Simulation summary

Q: What does DFT-PBE give for zirconium nickel tin in P-62m (on the lattice of ZrNiAl)?
A: The mean distance to the nearest neighbour is 2.607 Å and the mean distance from the Sn site to its 12 nearest neighbours is 2.859 Å.

Q: What does DFT-PBEsol give for TaGeSi in I4mm (+1% uniaxial strain along [110])?
A: The density of states at the Fermi level is 0.279 states/eV per atom, the mean Fermi velocity is 7.797 10⁵ m/s, the energy relative to the unstrained cell is 1.827 meV/atom and the uniaxial stress, positive in tension is 3.747 GPa.

Task: estimate the DFT-PBEsol result for Pt3NiSi4 in Cmc21 (-1% biaxial strain in the (001) plane).
Answer: longest distance from Ni to its first shell of neighbours 2.851 Å and strain normal to the (001) plane 0.946 %

Q: What does WC give for a 2D sheet of Zn2NI (remark: doubtful)?
A: The ionization energy is 4.65 eV.

Q: What does r2SCAN+rVV10 give for a sheet of PtZrS4?
A: The mean electron effective mass is 0.73 m_e.

Q: What does hybrid DFT (HSE06) give for a 2D sheet of zirconium disulfide (-1.5% uniaxial strain along a shortest lattice vector)?
A: The ionization energy is 6.85 eV.

Q: What does DFT-PBEsol give for TiSiC2 in P3m1?
A: The volume is 11.6 Å³/atom.

Task: estimate the PBE+D3(BJ) result for tungsten disulfide in P6_3/mmc (+3% biaxial strain in the (0001) plane, other dimensions held).
Answer: lowest optical phonon at the zone centre (negative if imaginary) 25.31 cm⁻¹, mean electronic relative permittivity 11.86 and long-wavelength refractive index (mean over directions) 3.444
Experimentally, unstrained WS2 (3R, R3m) has an electronic permittivity of 6.8 (along c, from reflectance at 0.83 um, at liquid-nitrogen temperature). Experimentally, unstrained WS2 (layered, uniaxial, P63/mmc) has a refractive index of 2.44 (at 1550 nm, along c, spectroscopic ellipsometry).

Task: estimate the HSE06@PBE result for CaCd2P2 in P-3m1 (-1% biaxial strain in the (0001) plane).
Answer: computed band gap 1.71 eV
As measured, unstrained CaCd2P2 (P-3m1) has a band gap of 1.58 eV (powder, photoluminescence).

Task: estimate the MACE-MPA-0 (machine-learned potential) result for ordered Ta0.25Nb0.75C in Pmmm (+1.5% uniaxial strain along [001]).
Answer: volume 11.4 Å³/atom

Task: estimate the DFT (LDA) result for Pt3Ni2Ge2Si3 in Cmmm.
Answer: density of states within about 0.2 eV of the Fermi level 0.408 states/eV per atom

Q: What does DFT-PBEsol give for w-boron nitride in P6_3mc (-3% uniaxial strain along [11-20])?
A: The lattice constant a is 2.532 Å, the lattice constant c is 4.211 Å, the density is 3.588 g/cm³, the mean distance to the nearest neighbour is 1.536 Å, the shortest distance from N to its first shell of neighbours is 1.536 Å and the longest distance from N to its first shell of neighbours is 1.574 Å.
Experiment gives unstrained BN (wurtzite, P63mc) a = 2.55 Å (300 K) and a density of 3.48 g/cm³ (300 K).

Q: What does DFT (r2SCAN) give for Al2O3 in R3m (-0.75% biaxial strain in the (0001) plane) (remark: without LO-TO splitting)?
A: The highest zone-center phonon frequency is 894 cm-1.
Measurements on unstrained Al2O3 (corundum, R-3c) find a highest zone-centre phonon of 751 cm⁻¹ (ceramic, Raman backscattering).

Q: What does DFT (LDA) give for zinc germanium nitride in P-6m2?
A: The density of states within about 0.2 eV of the Fermi level is 0.356 states/eV per atom, the elastic constant C11 is 40.15 GPa, the elastic constant C12 is 550.7 GPa, the elastic constant C13 is -2.95 GPa, the elastic constant C33 is 105.8 GPa and the elastic constant C44 is 2.25 GPa.

Task: estimate the PET-OMat-S+D3(BJ) (machine-learned potential) result for GaAlAsSb in R3m (on the lattice of GaAlPSb).
Answer: lowest optical phonon at the zone centre (negative if imaginary) 43.13 cm⁻¹

Q: What does MACE-MPA-0 (machine-learned potential) give for Ge2BiTaO6 in Amm2?
A: The lowest optical phonon at the zone centre (negative if imaginary) is 58.93 cm⁻¹.

Task: estimate the DFT (r2SCAN) result for Fe2CoPt3Ni2 in Cmmm.
Answer: density of states within about 0.2 eV of the Fermi level 0.399 states/eV per atom, spin polarisation near the Fermi level -35.17 % and largest spin moment on one atom 3.293 μB

Task: estimate the DFT-PBEsol result for Ni5AuSn2 in Amm2.
Answer: volume 13.4 Å³/atom

Task: estimate the DFT-PBEsol result for CaSrTi2O6 in Amm2 (remark: doubtful: it includes the strain energy of another functional's geometry).
Answer: formation energy -3.20 eV/atom

Task: estimate the HSE06@PBE result for a 2D sheet of tin dioxide.
Answer: ionization energy 9.65 eV

Q: What does DFT-PBEsol give for PbZnSeTe in R3m?
A: The density is 7.847 g/cm³, the mean distance to the nearest neighbour is 2.838 Å, the lattice constant a is 4.130 Å, the lattice constant c is 20.59 Å and the mean distance from the Zn site to its 6 nearest neighbours is 2.785 Å.

Task: estimate the PBE+D3(BJ) result for rhombohedral molybdenum disulfide (-3% biaxial strain in the (0001) plane).
Answer: static dielectric constant 12.8
Measurements on unstrained MoS2 (2H, P63/mmc) find a static permittivity of 15.4 (in the basal plane, infrared reflectivity).

Task: estimate the DFT-PBE result for 24R-SiC in R3m (+1.2% biaxial strain in the (0001) plane).
Answer: lattice constant a 3.132 Å, lattice constant c 60.59 Å, density 3.104 g/cm³, mean distance to the nearest neighbour 1.901 Å, shortest distance from Si to its first shell of neighbours 1.899 Å and longest distance from Si to its first shell of neighbours 1.914 Å
In the lab, unstrained SiC (21R (ccchcch stacking), R3m) shows a = 3.073, c = 52.78 Å (hexagonal axes). In the lab, unstrained SiC (mixed 4H and 6H, P63mc) shows a density of 3.21 g/cm³ (ceramic, sintered with 1.5 wt% C added, about 0.6 wt% O in powder).

Task: estimate the rigid-ion Morse (force field) result for SrBaTi2O6 in P4/mmm.
Answer: bulk modulus 165 GPa

Q: What does PBE+U give for La4310 in I4/mmm?
A: The net magnetic moment is 0.23 μB/atom.

Q: What does DFT-PBEsol give for CoFe in Cmmm (+4.5% uniaxial strain along [100], other dimensions held)?
A: The density of states within about 0.2 eV of the Fermi level is 0.902 states/eV per atom, the mean Fermi velocity is 3.612 10⁵ m/s, the spin polarisation near the Fermi level is -63.96 %, the largest spin moment on one atom is 2.625 μB and the uniaxial stress, positive in tension is 11.21 GPa.
In the lab, unstrained CoFe (Pm-3m) shows an ordered moment of 2.9 μB (for Fe, ordered alloy, neutron diffraction and magnetometer).

Q: What does rev-vdW-DF2 give for Ge2As2Te5 in P-3m1 (+3% uniaxial strain along [11-20]) (remark: doubtful)?
A: The mean electron effective mass is 0.11 m_e.

Task: estimate the PET-MAD-S 1.6 (machine-learned potential) result for In in I4/mmm.
Answer: volume 26.0 Å³/atom
When it is measured, the volume is 25.49 Å³/atom (diffraction).

Q: What does DFT (r2SCAN) give for monoclinic sodium hydroxide (+1.5% uniaxial strain along [010])?
A: The volume is 10.4 Å³/atom.
As measured, unstrained NaOH (P21/m) has a volume of 10.98 Å³/atom (diffraction).

Task: estimate the PBE+D3 result for arsenic pentafluoride in I4/m (+1.6% biaxial strain in the (001) plane) (remark: doubtful: it relaxed to a cell whose proportions differ from the given one's by over 8%).
Answer: computed smallest direct gap 3.236 eV

Q: What does DFT-PBE give for HfTi6C7 in R-3m (at 4 GPa)?
A: The lattice constant a is 3.087 Å, the lattice constant c is 52.76 Å, the density is 6.290 g/cm³, the mean distance to the nearest neighbour is 2.175 Å, the shortest distance from Ti to its first shell of neighbours is 2.168 Å and the longest distance from Ti to its first shell of neighbours is 2.169 Å.

Q: What does PET-OMat-S (machine-learned potential) give for Cd3Mg4O7 in Imm2 (+0.5% uniaxial strain along [010])?
A: The energy relative to the unstrained cell is 0.098 meV/atom and the uniaxial stress, positive in tension is 0.456 GPa.